When Ti$_3$Ru$_2$Cu (space group P4/mmm) (uniaxially strained by +0.8% along [001]) is calculated with DFT-PBEsol, the density of states within about 0.2 eV of the Fermi level is 0.704 states/eV per atom, the energy relative to the unstrained cell is 0.324 meV/atom and the uniaxial stress, positive in tension is 1.277 GPa.

We ran MS0 on TlFeF$_6$ (space group R$\bar{3}$) and found that its volume is 14.2 Å³ per atom.

We ran DFT-HSE06 on cubic CdSe (space group F$\bar{4}$3m) (under uniaxial strain of +2.25% in the [111] direction, other dimensions fixed) and found that its mean distance to the nearest neighbour is 2.679 Å, its shortest distance from Se to its first shell of neighbours is 2.679 Å and its longest distance from Se to its first shell of neighbours is 2.693 Å.

We ran DFT (LDA) on Pb4SnSTe4 (space group I4/mmm) (-2.4% uniaxial strain along [001]) and found that its volume is 30.6 Å³ per atom.

We ran DFT-r2SCAN on La$_3$Cu$_2$Sn$_4$ (space group C2/m) and found that its lattice constant a is 11.94 Å, its lattice constant b is 4.576 Å, its lattice constant c is 9.005 Å, its density is 7.028 g/cm³, its mean distance to the nearest neighbour is 2.779 Å and its β of the conventional cell is 101.9 °.

We ran PET-OMat-S (machine-learned potential) on InAl$_3$N$_3$Sb (space group Cm) and found that its shear modulus (Hill average) is 33.36 GPa, its Young's modulus (Hill average) is 86.98 GPa, its Poisson's ratio (Hill average) is 0.304, its longitudinal speed of sound in a polycrystal is 5.044 km/s, its transverse speed of sound in a polycrystal is 2.678 km/s and its elastic Debye temperature is 353.3 K.

When BeMnTe$_2$ (space group I$\bar{4}$2d) (in the unit cell of BeZnTe$_2$) is calculated with DFT-PBEsol, the net moment is 1.24 μB per atom.

We ran DFT-PBEsol on Fe$_6$Ga$_2$N (space group P4/mmm) (+0.8% biaxial strain parallel to (001)) and found that its volume is 10.8 Å³ per atom.

When Zn$_8$Ge (space group I4/mmm) is calculated with r2SCAN+rVV10, the volume is 14.7 Å³ per atom.

We ran vdW-DF3-opt1 on SrAuSn$_2$ (space group Cmcm) (uniaxially strained by -2% along [100]) and found that its density of states within about 0.2 eV of the Fermi level is 0.364 states/eV per atom.

When AgNi$_8$CuSn$_2$ (space group P3m1) is calculated with MACE-MPA-0 (machine-learned potential), the elastic constant C11 is 235.4 GPa, the elastic constant C12 is 125.6 GPa, the elastic constant C13 is 92.15 GPa, the elastic constant C33 is 264.2 GPa and the elastic constant C44 is 19.44 GPa.

We ran DFT-r2SCAN on In5Al2P5As2 (space group Imm2) and found that its volume is 24.8 Å³ per atom.

We ran DFT-r2SCAN on In$_2$Sb$_2$B$_3$N$_7$ (space group Imm2) (in the unit cell of In$_2$Al$_2$B$_3$N$_7$) and found that its mean distance to the nearest neighbour is 1.793 Å and its mean distance from the Sb site to its 4 nearest neighbours is 2.095 Å.

When GdCr$_2$Ge$_2$ (space group I4/mmm) is calculated with r2SCAN+SOC, the density of states within about 0.2 eV of the Fermi level is 0.394 states/eV per atom, the largest spin moment on one atom is 6.812 μB and the largest orbital moment on one atom, in size is 0.019 μB.

When Rb2PuO2Cl4 (space group C2/m) (+1.6% biaxial strain in the (001) plane) is calculated with DFT-r2SCAN, the volume is 27.6 Å³ per atom. When unstrained Rb2PuO2Cl4 (C2/m) is measured, the volume is 26.12 Å³/atom (100 K, diffraction).

When Fe2Pd (space group P-3m1) is calculated with MACE-MPA-0 (machine-learned potential), the volume is 13.4 Å³ per atom.

We ran r2SCAN+D3(BJ)-ATM on Sc$_4$P$_3$S (space group Cmmm) (-1.6% biaxial strain parallel to (100)) and found that its density of states within about 0.2 eV of the Fermi level is 0.202 states/eV per atom, its energy relative to the unstrained cell is 6.893 meV/atom and its mean in-plane stress, positive in tension is -3.874 GPa.

When V$_2$ZrTiSi$_4$ (space group Pm) is calculated with MS2, the density of states within about 0.2 eV of the Fermi level is 0.581 states/eV per atom.

When C$_3$H$_6$N$_2$S (space group P2$_1$/c) (at a pressure of 2 GPa) is calculated with r2SCAN+D3(BJ), the lattice constant a is 5.627 Å, the lattice constant b is 14.07 Å, the lattice constant c is 10.68 Å, the density is 1.702 g/cm³, the mean distance to the nearest neighbour is 1.162 Å and the shortest distance from C to its first shell of neighbours is 1.087 Å. When C3H6N2S (P21/c) is measured, a = 5.898 Å (single crystal, 120 K, single-crystal X-ray diffraction, on the paper's own axes).

When Fe$_2$Co$_2$Al$_3$Si (space group P4/mmm) (under uniaxial strain of +2% in the [001] direction, other dimensions fixed) is calculated with DFT-r2SCAN, the density of states within about 0.2 eV of the Fermi level is 0.612 states/eV per atom, the spin polarisation near the Fermi level is -40.41 % and the largest spin moment on one atom is 0.532 μB.

When Zn$_3$SeTe$_2$ (space group C222) (+1.5% biaxial strain parallel to (001)) is calculated with DFT-HSE06, the mean electron mass is 0.09 electron masses.

We ran PET-MAD-S 1.6 (machine-learned potential) on Nb2WAl (space group P4/mmm) (remark: without LO-TO splitting) and found that its top optical phonon is 291 cm⁻¹.

We ran DFT-PBEsol on Sr$_2$MgHg$_3$ (space group Cm) and found that its bulk modulus is 38 GPa.

When Ir$_4$P$_4$Se$_3$S (space group R3) is calculated with HLE16, the hole mass (harmonic mean over directions) is 0.464 m_e.

When HfNbMoS$_6$ (space group R3) is calculated with r2SCAN+rVV10 (remark: not the ground state), the density of states within about 0.2 eV of the Fermi level is 0.246 states/eV per atom, the spin polarisation near the Fermi level is 23.40 % and the largest spin moment on one atom is 1.737 μB.

When 3R-CuInO$_2$ (uniaxially strained by -0.5% along [1$\bar{1}$00]) is calculated with SevenNet-l3i5+D3(BJ) (machine-learned potential), the lowest optical phonon at the zone centre (negative if imaginary) is 120.1 cm⁻¹.

When TiNi$_7$ (space group P$\bar{6}$m2) is calculated with PBEsol+SOC, the density of states within about 0.2 eV of the Fermi level is 1.539 states/eV per atom, the largest spin moment on one atom is 0.291 μB and the largest orbital moment on one atom, in size is 0.030 μB.

When BeHg$_4$Se$_5$ (space group I$\bar{4}$) is calculated with DFT-PBEsol, the elastic constant C44 is 26.78 GPa, the Poisson's ratio (Hill average) is 0.349, the longitudinal speed of sound in a polycrystal is 3.224 km/s, the transverse speed of sound in a polycrystal is 1.551 km/s and the elastic Debye temperature is 175.4 K.

When UAuSb2 (space group P4/nmm) (+3% biaxial strain in the (001) plane, other dimensions held) is calculated with DFT-HSE06, the density of states within about 0.4 eV of the Fermi level is 0.491 states/eV per atom.

When Mg$_2$Pd$_6$B (space group Fm$\bar{3}$m) is calculated with PET-MAD-S 1.6 (machine-learned potential), the bulk modulus is 134 GPa.

We ran r2SCAN+D3(BJ) on CO$_2$ (space group P4$_2$/mnm) (at a pressure of 1.5 GPa) (remark: doubtful: two programs disagree under rVV10) and found that its hole mass (harmonic mean over directions) is 2.549 m_e.

We ran DFT-r2SCAN on NiIn2S4 (space group I-4) (remark: doubtful: it includes the strain energy of another functional's geometry) and found that its energy of formation is -0.58 eV per atom.